Calculated properties

- vacancy-ordered double perovskite cesium hexachlorotungstate(IV): PET-OMAD-S (machine-learned potential) bulk modulus B_0 12 GPa
- rock-salt CaS (Fm-3m), +2% uniaxial strain along [001], other dimensions held: B3LYP calculated E_g 3.97 eV; vs measured: unstrained CaS (Fm-3m): band gap = 4.41 eV
- ZnSnPAs (No. 25), +1% uniaxial deformation along [010]: r²SCAN average volume per atom 23.9 Å³/atom
- PbSiO4 (No. 109): MACE-MPA-0 (machine-learned potential) E_form -1.70 eV atom⁻¹
- baddeleyite-type titania (No. 14): PBE calculated E_g 2.30 eV; vs measured: TiO2 (TiO2(B)): band gap = 3.0 eV (n-type)
- Pb5C4Ge (R3m), at 1 GPa: PW91 average volume per atom 22.1 Å³/atom
- TaNbO5 (P2/m), -0.75% biaxial strain in the (001) plane: PBEsol average volume per atom 13.7 Å³/atom
- lanthanum copper oxyselenide (LaCuOSe) (No. 129): PET-MAD-S 1.6 (machine-learned potential) average volume per atom 18.1 Å³/atom; vs measured: volume = 18.19 Å³/atom (diffraction)